Computed values

Task: estimate the r2SCAN+D4 result for Bi2Se3 (Fddd, No. 70).
Answer: cell volume per atom 31.0 Å3/atom
Experiment gives Bi2Se3 (R-3m) a volume of 28.38 Å³/atom (diffraction).

Task: estimate the r2SCAN result for Ga5Ge3 (Cmcm).
Answer: E_f 0.15 eV/atom